Comparing methods with experiment: band gap

RbCaFe4As4 (P4/mmm): calculated: r²SCAN 0.00 eV | experiment: 0 eV (1144, a metal, no gap)
Ta2AlC MAX phase (P63/mmc): calculated: GGA-PBE 0.00 eV; rev-vdW-DF2 0.00 eV; GGA-PBEsol 0.00 eV; r²SCAN 0.00 eV; HISS+SOC 0.00 eV; HSE 0.00 eV; optB86b-vdW 0.00 eV; LDA 0.00 eV | experiment: 0 eV (211 MAX phase, a metal, no gap)
Cu3TaSe4 (P-43m): calculated: LDA (VWN) 1.53 eV; PBE0 3.33 eV; HSEsol 2.46 eV; LDA 1.53 eV; HSE 2.51 eV; GGA-PBEsol 1.55 eV; GW (G0W0@PBE) 0.79 eV; GGA-PBE 1.60 eV | experiment: 2.43 eV (powder, optical absorption)
spinel CdGa2O4 (Fd-3m): calculated: rev-vdW-DF2 1.50 eV; HSE 3.40 eV; PBE+D3(BJ) 1.78 eV; PBE0@PBE 3.95 eV; GGA-PBEsol 1.69 eV; GGA-PBE 1.61 eV; r²SCAN 2.35 eV; LDA 1.67 eV | experiment: 3.5 eV (powder, diffuse reflectance)
tetragonal Rb2TeI6 (P4/mnc): calculated: HSE 1.97 eV; r²SCAN+rVV10 1.63 eV | experiment: 1.43 eV (optical gap, optical); 1.46 eV (optical gap, 300 K, diffuse reflectance)
IrSi3As3 (Cm): calculated: HSE 1.56 eV; r²SCAN 1.18 eV; r²SCAN+rVV10 1.18 eV | experiment: 1.2 eV (powder, diffuse reflectance)
beta-CuSCN (P63mc): calculated: r²SCAN+rVV10 2.07 eV; r²SCAN 2.17 eV; GGA-PBE 2.04 eV; HSE 3.20 eV; HISS 3.66 eV; PBEsol+D3(BJ) 2.27 eV; TASK 2.54 eV; mBEEF 2.56 eV | experiment: 3.6 eV
Ce5Si3 (I4/mcm): calculated: r²SCAN 0.00 eV | experiment: 0 eV (Cr5B3 type, a metal, no gap)